Formula	Symmetry	System	Functional	Remark	Result	measured
AlCo2Nb	P4/mmm, #123	-	MACE-MPA-0 (machine-learned potential)	-	lowest zone-center optical phonon frequency (negative if imaginary) 129.0 1/cm	-
InPd2Au	P-3m1, #164	-	PET-OMAD-S (machine-learned potential)	-	compression modulus 142 GPa	-
delta-TiH2	Fm-3m, #225	+2% (001) biaxial strain	AM05	-	ρλ along the c-axis 14.15 10⁻¹⁶ Ω m²	-
alpha-Zr2N2S	-	-	WC	-	hole conductivity effective mass (directional harmonic mean) 0.416 m_0	-
CdCl2	Pnnm, #58	-	GGA-PBEsol	-	Debye temperature from elastic constants 207.5 K	-
MgO	Fm-3m	-	PBEsol on HSE06 bands + SOC	-	directionally averaged electron mobility at room temperature 296.8 cm²/Vs	electron mobility 10 cm²/(V s) (rocksalt, 300 K, Hall mobility)
RbInTe2	I4/mcm	-	PET-OMAD-S (machine-learned potential)	-	lowest zone-center optical phonon frequency (negative if imaginary) 33.64 1/cm	-
B2NAs	P-4m2, #115	biaxially strained by +2% in the (001) plane, cell otherwise fixed	HSE	-	computed band gap 0.9 eV	-
AlTi	P-6m2, #187	1/1 SL	GGA-PBE	-	N(E) within ~0.4 eV of E_F 1.106 states/eV per atom; maximum spin magnetic moment on a single atom 0.000 μ_B	-
fcc Cu	-	-0.8% (001) biaxial strain	EAM (force field)	-	mean atomic volume 12 Å^3/atom	unstrained Cu (Fm-3m): volume 11.83 Å³/atom (diffraction)
nickeline (NiAs)	P6_3/mmc, #194	at p = 8 GPa	GGA-PBEsol	-	compression modulus 191 GPa	-
PbTiO3	P4mm	+3% biaxial strain in the (001) plane, other dimensions held	GGA-PBEsol	-	strain energy 21.98 meV atom⁻¹; average of the two in-plane principal stresses (tension taken as positive) 8.883 GPa	-
TlYTe2	R-3m	-	r²SCAN	-	hole conductivity effective mass (directional harmonic mean) 0.185 m_0	-
rock-salt MgS	Fm-3m	-	GGA-PBEsol	-	elastic stiffness coefficient c44 54.22 GPa; Poisson's ratio (Hill) 0.216; longitudinal sound velocity v_l (polycrystalline) 7.503 km/s; isotropic aggregate V_S 4.517 km/s; Debye temperature from elastic constants 574.2 K	-
VSe	P6_3/mmc, #194	-	GGA-PBEsol	not the ground state	lowest zone-center optical phonon frequency (negative if imaginary) 141.9 1/cm	-
rocksalt LiF	-	-	GW (G₀W₀@PBE)	-	computed band gap 13.6 eV	band gap 13.6 eV (direct, at zone centre)
β-cristobalite SiO2	I-42d, #122	-	GGA-PBEsol	-	CBM effective mass 0.55 m_0	SiO2 (amorphous): electron mass 0.5 m_e (film, tunnelling effective mass, thermally grown thin oxide, Fowler-Nordheim tunnelling)
L12 Ir3Zr	-	-	LDA	-	N(E) within ~0.2 eV of E_F 0.677 states/eV per atom; Fermi velocity averaged over the Fermi surface 5.324 10⁵ m/s	-
ordered Sn0.5Ge0.25Si0.25	P-4m2, #115	-	MS2	-	mean atomic volume 28 Å^3/atom	-
half-Heusler SnNiTi	-	at p = 7.5 GPa	GW (G₀W₀@PBE)	-	computed lowest direct band-gap energy E_dir 1.721 eV	-
rhombohedral Al4C3	-	at p = 5 GPa	r²SCAN	-	CBM effective mass 0.35 m_0	-
NiB	Cmcm	-1.6% biaxial strain in the (100) plane	PET-OMAD-S (machine-learned potential)	-	mean atomic volume 8 Å^3/atom	unstrained NiB (Cmcm): volume 8.02 Å³/atom (diffraction)
Zn2BeSe3	I-4m2, #119	-	PET-OMAD-S (machine-learned potential)	-	compression modulus 67 GPa	-
ordered Sc0.5In0.5N	P3m1, #156	-	PBEsol on HSE06 bands + SOC	-	basal-plane hole mobility at room temperature 24.82 cm²/Vs; hole mobility along the c axis at room temperature 0.200 cm²/Vs; mean μ_p within the strained plane at room temperature 24.82 cm²/Vs; p-type carrier mobility at room temperature, perpendicular to the plane of applied strain 0.200 cm²/Vs	-